Formula, Space group, System, Method, Result, measured
monoclinic Zn6Ge3Se5S7, "Cm, monoclinic", -, r2SCAN with independent particles and HSE06's gap, IPA optical dielectric constant 5.91; Abbe number Vd 12.7; spread in the absorption edge across light polarizations 0.05 eV; theoretical maximum solar cell efficiency for a film 500 nm thick 3.0 %; absorption coefficient at 589 nm 0.00 per μm, -
KNaAgPS4, I-4, "gap: HSE06, wavelength: 1064, thickness: 500", r2SCAN with independent particles and HSE06's gap, IPA optical dielectric constant 4.41, -
rhombohedral BiLiSe2, "R-3m, rhombohedral", "gap: HSE06, wavelength: 589, thickness: 500", r2SCAN with independent particles and HSE06's gap, IPA optical dielectric constant 11.41, -
half-Heusler titanium nickel tin, "F-43m, cubic", -, "an independent-particle absorption spectrum (r2SCAN, shifted to HSE06's gap)", IPA optical dielectric constant 20.55; static birefringence Δn (IPA) 0.000; zero-frequency IPA refractive index n(0) 4.53; spread in the absorption edge across light polarizations 0.00 eV; calculated offset of the absorption edge above Eg 0.99 eV, -
half-Heusler PtScSb, -, -, r2SCAN+rVV10 with independent particles and r2SCAN+rVV10's gap, IPA optical dielectric constant 15.99; spread in the absorption edge across light polarizations 0.00 eV, -
monoclinic tin niobate, "C2/c, monoclinic", -, r2SCAN+rVV10 with independent particles and HSE06's gap, IPA optical dielectric constant 6.04; spread in the absorption edge across light polarizations 0.22 eV; theoretical maximum solar cell efficiency for a film 500 nm thick 10.2 %; absorption coefficient at 589 nm 0.00 per μm, -
orthorhombic technetium(VII) oxide, "Pbca, orthorhombic", -, r2SCAN+rVV10 with independent particles and HSE06's gap, IPA optical dielectric constant 4.88; Abbe number Vd 16.1; spread in the absorption edge across light polarizations 0.21 eV; absorption coefficient at 589 nm 0.00 per μm, -
GaAl2AsSe3, Pmm2, -, r2SCAN+rVV10 with independent particles and HSE06's gap, IPA optical dielectric constant 6.59; spread in the absorption edge across light polarizations 0.63 eV; theoretical maximum solar cell efficiency for a film 500 nm thick 9.7 %; absorption coefficient at 589 nm 0.00 per μm, -
CuMgBO3, P21/m, -, r2SCAN+rVV10 with independent particles and HSE06's gap, IPA optical dielectric constant 4.03; spread in the absorption edge across light polarizations 1.42 eV; theoretical maximum solar cell efficiency for a film 500 nm thick 2.1 %; absorption coefficient at 589 nm 0.00 per μm, -
tetragonal Cd2RbAs2H, "I4mm, tetragonal", -, r2SCAN with independent particles and r2SCAN's gap, IPA optical dielectric constant 9.28; spread in the absorption edge across light polarizations 0.42 eV, -
MgAl2Te4, R-3m, -, r2SCAN+rVV10 with independent particles and r2SCAN+rVV10's gap, IPA optical dielectric constant 7.39, -
hexagonal CuNaS, "P63/mmc, hexagonal", -, r2SCAN+rVV10 with independent particles and HSE06's gap, IPA optical dielectric constant 5.73; spread in the absorption edge across light polarizations 2.61 eV; theoretical maximum solar cell efficiency for a film 500 nm thick 29.8 %; absorption coefficient at 589 nm 4.99 per μm, -
K2CuGaP2, Pnma, -, r2SCAN+rVV10 with independent particles and HSE06's gap, IPA optical dielectric constant 8.42; spread in the absorption edge across light polarizations 0.57 eV; theoretical maximum solar cell efficiency for a film 500 nm thick 14.1 %; absorption coefficient at 589 nm 16.04 per μm, -
orthorhombic HfCuCsSe3, "Cmcm, orthorhombic", -, r2SCAN+rVV10 with independent particles and HSE06's gap, IPA optical dielectric constant 7.49; spread in the absorption edge across light polarizations 0.97 eV; theoretical maximum solar cell efficiency for a film 500 nm thick 30.0 %; absorption coefficient at 589 nm 2.95 per μm, -
defect chalcopyrite CdIn2Se4, I-4, -, r2SCAN+rVV10 with independent particles and r2SCAN+rVV10's gap, IPA optical dielectric constant 7.21; spread in the absorption edge across light polarizations 0.11 eV, -
monoclinic Sn3Na4F10, "C2/c, monoclinic", -, r2SCAN with independent particles and HSE06's gap, IPA optical dielectric constant 2.53; Abbe number Vd 21.6; spread in the absorption edge across light polarizations 0.08 eV; absorption coefficient at 589 nm 0.00 per μm, -
monoclinic SiClF2, "P21/c, monoclinic", -, r2SCAN+rVV10 with independent particles and HSE06's gap, IPA optical dielectric constant 2.66; Abbe number Vd 8.2; spread in the absorption edge across light polarizations 2.27 eV; theoretical maximum solar cell efficiency for a film 500 nm thick 5.4 %; absorption coefficient at 589 nm 0.00 per μm, -
vacancy-ordered double perovskite cesium hexachlorotellurate, -, "gap: HSE06, wavelength: 589, thickness: 500", r2SCAN+rVV10 with independent particles and HSE06's gap, IPA optical dielectric constant 3.97, -
orthorhombic AgAcBaO3, "Pmmn, orthorhombic", -, "an independent-particle absorption spectrum (r2SCAN, shifted to HSE06's gap)", IPA optical dielectric constant 4.53; static birefringence Δn (IPA) 0.140; zero-frequency IPA refractive index n(0) 2.13; spread in the absorption edge across light polarizations 0.90 eV; calculated offset of the absorption edge above Eg 0.35 eV, -
tetragonal cesium tetrabromopalladate(II), "P4/mmm, tetragonal", -, r2SCAN+rVV10 with independent particles and HSE06's gap, IPA optical dielectric constant 3.13; Abbe number Vd 17.5; spread in the absorption edge across light polarizations 2.25 eV; theoretical maximum solar cell efficiency for a film 500 nm thick 1.2 %; absorption coefficient at 589 nm 0.00 per μm, -
trigonal SnAsBr, "P-3m1, trigonal", -, r2SCAN+rVV10 with independent particles and r2SCAN+rVV10's gap, IPA optical dielectric constant 8.22; spread in the absorption edge across light polarizations 0.88 eV, -
monoclinic Cs6S3Br7, "P2, monoclinic", -, r2SCAN+rVV10 with independent particles and HSE06's gap, IPA optical dielectric constant 3.53; Abbe number Vd 10.8; spread in the absorption edge across light polarizations 0.37 eV; theoretical maximum solar cell efficiency for a film 500 nm thick 2.3 %; absorption coefficient at 589 nm 0.00 per μm, -
Sr2FeH6, Fm-3m, -, r2SCAN with independent particles and r2SCAN's gap, IPA optical dielectric constant 4.28; spread in the absorption edge across light polarizations 0.00 eV, -
tetragonal tungsten(VI) oxytetrachloride, "I4, tetragonal", -, "an independent-particle absorption spectrum (r2SCAN+D4, shifted to HSE06's gap)", IPA optical dielectric constant 4.72; static birefringence Δn (IPA) 0.275; zero-frequency IPA refractive index n(0) 2.17; Abbe number Vd 6.7; calculated offset of the absorption edge above Eg 0.13 eV, -
monoclinic BaSbS3, "P21/c, monoclinic", -, r2SCAN with independent particles and HSE06's gap, IPA optical dielectric constant 5.28; Abbe number Vd 8.1; spread in the absorption edge across light polarizations 0.18 eV; theoretical maximum solar cell efficiency for a film 500 nm thick 6.0 %; absorption coefficient at 589 nm 0.00 per μm, -
Cs5Hg6Sn5F29, P2/m, -, r2SCAN with independent particles and HSE06's gap, IPA optical dielectric constant 2.91; spread in the absorption edge across light polarizations 1.84 eV; theoretical maximum solar cell efficiency for a film 500 nm thick 1.0 %; absorption coefficient at 589 nm 0.00 per μm, -
hexagonal La2O2S, P-3m1, -, r2SCAN with independent particles and G0W0's gap, IPA optical dielectric constant 4.27, electronic permittivity = 4.67
orthorhombic bismuth selenobromide, "Pnma, orthorhombic", -, r2SCAN+rVV10 with independent particles and r2SCAN+rVV10's gap, IPA optical dielectric constant 8.25; spread in the absorption edge across light polarizations 0.27 eV, -
tetragonal Cd4P2Se, "P42/nmc, tetragonal", "gap: HSE06, wavelength: 589, thickness: 500", r2SCAN with independent particles and HSE06's gap, IPA optical dielectric constant 10.27, -
orthorhombic GeSbAs, "Pnma, orthorhombic", "gap: own, wavelength: 589, thickness: 500", r2SCAN with independent particles and r2SCAN's gap, IPA optical dielectric constant 19.57, -
cubic BaKSb, "F-43m, cubic", -, "an independent-particle absorption spectrum (r2SCAN+rVV10, shifted to HSE06's gap)", IPA optical dielectric constant 5.89; static birefringence Δn (IPA) 0.000; zero-frequency IPA refractive index n(0) 2.43; spread in the absorption edge across light polarizations 0.00 eV; calculated offset of the absorption edge above Eg 0.15 eV, -
tetragonal InKTe2, "I4/mcm, tetragonal", "gap: own, wavelength: 589, thickness: 500", r2SCAN+rVV10 with independent particles and r2SCAN+rVV10's gap, IPA optical dielectric constant 7.62, -